Relaxed structures from a DFT study of In2O3 (Ia-3) with I on 4.17% of the O sites (1.9×10²¹ cm⁻³); periodic array of neutral dopants, at the undoped r2SCAN lattice

They can include metastable forms, forms that only their symmetry keeps from distorting, and reference structures, such as a clean host or a free molecule. Many lattices were held, and may come from another functional.

A doped cell (1 I, 16 In and 23 O atoms), relaxed in r2SCAN on the undoped crystal's lattice:
40
Lattice="-5.0784 5.0784 5.0784 5.0784 -5.0784 5.0784 5.0784 5.0784 -5.0784" pbc="T T T"
In 2.819 5.057 -2.571
O 3.95 3.498 -1.455
O 6.029 1.448 -1.328
O 3.649 6.33 -1.033
O 1.432 1.325 -0.927
In 5.084 4.771 -0.319
In 0.053 0.009 0.033
In 5.083 0.001 0.004
In 7.559 2.159 0.049
In 2.506 2.865 0.051
In 0.007 5.121 0.092
O 3.678 1.371 0.951
O 1.465 6.416 0.992
O -0.983 1.438 1.322
O 0.951 3.646 1.344
O 4.034 -1.34 1.427
O 1.317 -1.006 1.442
O 6.394 0.943 1.422
O 3.758 4.118 1.36
O -1.345 6.076 1.413
In 5.11 2.574 2.153
In 0.01 7.582 2.167
In 2.864 0.032 2.48
In 2.247 5.115 2.508
In 0.01 2.505 2.854
In 4.902 -2.355 3.36
O 1.378 0.984 3.567
O 4.267 1.36 3.649
O 6.093 3.632 3.749
O -1.275 4.038 3.704
O 3.713 6.061 3.728
O 6.39 -0.903 3.757
O 1.484 3.8 4.014
O 3.48 -1.2 4.279
In 2.879 2.404 4.726
In -2.499 2.831 5.104
O 3.703 3.786 6.014
O 1.413 -1.331 6.052
I 0.776 1.771 6.266
In 2.314 -0.089 7.692
